DFT results

At the GGA-PBEsol level, the point defect V_Sn⁰ in Ca3Sn [No. 176] (24-atom cell, Ca-rich) shows a formation energy of 1.45 eV.
As measured, undoped Sr2MgMoO6 (P-1) has an optical gap of 2.7 eV (at room temperature, from the onset of optical absorption). At the HSE level, the point defect P_O (site 1 of 3) in Sr2MgMoO6 (strontium magnesium molybdate) [No. 2] (1 in 18) (remark: doubtful) shows a calculated widest gap near the Fermi level of 1.267 eV.
According to GGA-PBEsol, Sn substituting for Pb in NiPbF6 [R-3] (1 in 4) has a net spin moment of the cell of 8 μB and a largest spin moment on one atom of 1.654 μB.
According to GGA-PBEsol, the point defect Mn_Nb (site 2 of 4) in TiTaNb6 [No. 38] (1 in 24) has a substitution energy of 0.09 eV.
At the r2SCAN+SOC level, the point defect V_Ba⁰ (3-fold site) in Ba5As2 [No. 2] (28-atom cell, As-rich) (remark: doubtful: it includes the strain energy of another functional's geometry) shows a formation energy of -0.29 eV.
According to MACE-MPA-0+D3(BJ) (machine-learned potential), the point defect Na_Mg⁰ in KNaMg2P2 [No. 99] (24-atom cell, from the pure elements) has a formation energy of 1.19 eV.
At the GGA-PBEsol level, the point defect Ti_Ru⁰ (site 1 of 3) in Ti4Ru5Si [No. 123] (40-atom cell) shows a density of states within about 0.4 eV of the Fermi level of 0.393 states/eV per atom.
According to HSE, the (010) face of Sc6IrAg5 [No. 65] (7.1 Å film) has a work function of 3.68 eV.
At the r²SCAN level, Ti6BSb2 [No. 189] shows a density of states within about 0.4 eV of the Fermi level of 0.569 states/eV per atom.
According to GGA-PBEsol, Mg2SSe [No. 31] has a highest zone-centre vibration of the computed cell of 341.4 cm⁻¹.
At the GGA-PBEsol level, FeCo8S8 [Fm-3m] shows a lattice constant a of 9.610 Å.
At the GGA-PBEsol level, the point defect Bi_Co⁰ in BiCoO3 (bismuth cobaltite) [No. 62] (40-atom cell) shows a density of states within about 0.4 eV of the Fermi level of 0.454 states/eV per atom, a spin polarisation near the Fermi level of 1.48 %, a net spin moment of the cell of 0.699 μB and a largest spin moment on one atom of 0.141 μB.